DFT results

| crystal | space group | system | functional | remark | result | experiment |
|---|---|---|---|---|---|---|
| intermetallic FePtCu2 | P4mm | - | TM | - | magnetic moment 0.78 μ_B/atom | - |
| intermetallic Nb5Ta | C2/m | - | PBEsol | - | B0 187 GPa | - |
| gamma''-NbNi3 | I4/mmm | - | r²SCAN | - | mass density 9.264 g/cm3; mean NN distance 2.550 Å; a-axis length 3.606 Å; cell length c 7.417 Å; Nb-site bond length averaged over the 12 nearest neighbours 2.574 Å | a = 3.62, c = 7.41 Å (D022) |
| RbNaCd2P2 | P4mm | - | r²SCAN | - | heat of formation -0.41 eV atom⁻¹ | - |
| Cs2RbInI4 | P2/m | - | PBEsol | - | modulus of rigidity (Hill average) 5.07 GPa; VRH-averaged elastic modulus E 13.36 GPa; Poisson's ratio (Voigt–Reuss–Hill average) 0.317; polycrystalline longitudinal sound velocity 2.151 km/s; polycrystalline transverse sound velocity 1.114 km/s | - |
| intermetallic TiAg | Pmma | - | r2SCAN+SOC | - | D(E) averaged from about 0.2 eV below to about 0.2 eV above EF 0.735 states/eV per atom; maximum spin magnetic moment on a single atom 0.998 μB; magnitude of the largest atomic orbital magnetic moment 0.011 μB | - |
| In3B2P3As2 | Imm2 | - | r2SCAN+rVV10 | - | V/N 20.2 A^3/atom | - |
| Cd5ZnTeS3Se2 | Cm | - | HSE06 | - | heat of formation -0.73 eV atom⁻¹ | - |
| Cd2Zn3Se2Te3 | R3m | - | r²SCAN | - | a-axis length 4.320 Å; cell length c 53.22 Å; mass density 5.569 g/cm3; mean NN distance 2.588 Å | - |
| manganese selenide MnSe2 | P63/mmc | - | SCAN | not the ground state | magnetic moment 1.00 μ_B/atom | MnSe2 (P-3m1): saturation moment per atom = 1.3 μB (monolayer, film, approximate, MBE-grown on GaSe-seeded GaAs) |
| RbKLiTiOF5 | Imm2 | - | SevenNet-l3i5 (machine-learned potential) | - | B0 41 GPa | - |
| yttrium ruthenium telluride Y2RuTe | R-3m | - | r²SCAN | without LO-TO splitting | highest-frequency Γ mode without LO–TO splitting 192 1/cm | - |
| tetragonal perovskite KNbO3 | - | uniaxial [001] strain of -4.5%, laterally clamped | PBEsol | doubtful: two programs disagree under PBEsol | lowest Γ-point phonon frequency excluding acoustic modes (imaginary reported as negative) -195.1 1/cm | - |
| cubic GaP | - | - | PET-MAD-S 1.6 (machine-learned potential) | - | V/N 20.2 A^3/atom | volume = 20.24 Å³/atom (diffraction) |
| AgAlTe2 | I-42d | - | PBEsol | - | V/N 29.9 A^3/atom | volume = 29.31 Å³/atom (diffraction) |
| MgIn2GeN4 | I-42m | - | LAK | - | V/N 14.0 A^3/atom | - |